DFT results

ZrTe (P4/nmm), -2.4% biaxial strain in the (001) plane; DFT (LDA); volume 22.8 A^3/atom [experiment: unstrained ZrTe (P-6m2): volume = 23.63 Å³/atom (diffraction)]
TaNbSi2C4 (P3m1), -1.5% biaxial strain in the (10-10) plane; HSE12s; volume 11.9 A^3/atom